DFT results

When Y2Ni2In (space group P4/mbm) is calculated with r2SCAN, the theoretical band gap is 0.00 eV.
In the lab, Ba0.25Sr0.75TiO3 (alloy, Pm-3m) shows a band gap of 3.4 eV (film, UV-vis spectrophotometry). When BaSr3Ti4O12 (space group Im-3m, cubic) is calculated with HSE06, the theoretical band gap is 3.35 eV.
We ran HSE06 on Ba3Ho4O9 (space group R32, rhombohedral) (remark: 4f levels left out) and found that its theoretical band gap is 4.74 eV.
When CuMnInSe3 (space group Cm) is calculated with HSE06, the theoretical band gap is 1.29 eV.